DFT results

compound  symmetry  system  theory  remark  result  experiment
GeSc2Se4  P1, No. 1  P1 configuration, 50% heteroatomic pairs  HSE06  -  volume 24.4 Å3/atom  -
In2Al4Sb3As3  P3m1  -  PET-OMat-S (machine-learned potential)  -  stiffness matrix element C44 21.66 GPa; VRH Poisson's ratio 0.292; estimated Vickers hardness (empirical correlation) 3.523 GPa; longitudinal wave velocity of the polycrystalline aggregate 4.217 km s⁻¹; transverse sound velocity vt of the polycrystalline aggregate 2.284 km s⁻¹; Debye temperature from elastic wave velocities 247.8 K  -
AgGdOTe  P4/nmm, No. 129  -  PBEsol+U+SOC  -  hole eff. mass (directional harmonic avg.) 0.281 m_0; maximum spin magnetic moment on a single atom 6.816 μB; highest atom-resolved orbital moment mL in absolute value 0.009 μB  -
Sc4N2Te3  Pnma  -3% uniaxial strain along [100]  r²SCANh  -  calculated direct gap Eg,dir 1.875 eV  -
YTeF  P63/mmc  -  LDA  -  calculated Eg 0.19 eV  -
zinc peroxide  P4_2/mnm, No. 136  -  LDA  -  calculated Eg 0.00 eV  ZnO2 (Pa-3): band gap = 4.6 eV (nanostructure, optical absorption)
Sb3Sn  R-3m, No. 166  +1% axial strain in the [11-20] direction  PBEsol  -  volume 28.8 Å3/atom  -
Nb2Ru3Sn2  R3m  -  PET-OMAD-S (machine-learned potential)  -  volume 17.2 Å3/atom  -
Hf4MgNi6Ti  Imm2, No. 44  -  CHGNet 0.3.0 (machine-learned potential)  -  volume 15.4 Å3/atom  -
Fe8Rh3Pt2Ni3  Amm2  -  r2SCAN  doubtful: it relaxed to a cell whose proportions differ from the given one's by over 8%  density of states within about 0.4 eV of the Fermi energy 0.684 states/eV per atom; spin polarization near the Fermi level -60.50 %; maximum spin magnetic moment on a single atom 3.300 μB  -
Hf4N3  C2/m  -  PBEsol  -  Debye temperature from elastic wave velocities 426.6 K  -
Br3InK  R3, No. 146  using the KInCl3 cell parameters  LDA  -  electron effective mass m* 0.31 m_0  -
SnWS4  R3m  -  HSE06  doubtful: it includes the strain energy of another functional's geometry  enthalpy of formation -0.47 eV per atom  -
Pt3S3Se7Ti2  P3m1, No. 156  using the Zr2Pt3S3Se7 cell parameters  r²SCAN+D3(BJ)  -  average nearest-neighbour interatomic distance 2.505 Å; average Ti-site bond length (6 nearest neighbors) 2.563 Å  -
C2GeN2Se2  P-1, No. 2  -  rev-vdW-DF2  -  enthalpy of formation 0.32 eV per atom  -
Cu3MnZn4  P4/mmm, No. 123  under biaxial strain of +0.75% in the (100) plane  r2SCAN  -  calculated Eg 0.00 eV  -